Computed values

compound & space group & system & expt. & functional & result \\
\hline
brownmillerite-type Ca2Cr2O5 & - & - & - & DFT (r2SCAN) & net magnetic moment 0.00 μB/atom \\
HgP2 & #164 & - & - & hybrid DFT (HSE06) & calculated band gap 0.17 eV \\
NaLiSr2F6 & #14 & - & - & DFT (r2SCAN) & formation energy -3.71 eV/atom \\
W2NiB2 & #127 & - & - & DFT (r2SCAN) & formation energy -0.36 eV/atom \\
Na6BiSb & #187 & - & - & DFT-PBE & net magnetic moment 0.00 μB/atom \\
Pb3W2Tc2O13 & Cm & - & - & r2SCAN+U & net magnetic moment 0.00 μB/atom \\
Li2NiF6 & #136 & - & - & r2SCAN+rVV10 & volume 9.7 Å³/atom \\
ZrV2C2 & #18 & - & - & DFT-PBE & bulk modulus 216 GPa \\
Mn2ReO7 & #166 & - & - & DFT (r2SCAN) & largest atomic moment 3.99 μB; magnetisation 0.00 T; lead of parallel spins over the best other order -8 meV per magnetic atom \\
half-Heusler GdPdBi & - & - & band gap = 0.08 eV (polycrystal, Arrhenius slope of high-temperature resistivity) & hybrid DFT (HSE06) & calculated least direct gap 0.50 eV \\
Ti3Re3Si2B & #189 & no spin & - & DFT (r2SCAN) & bulk modulus 246 GPa \\
spinel ZnFeCrO4 & #74 & - & - & r2SCAN+U & net magnetic moment 0.29 μB/atom \\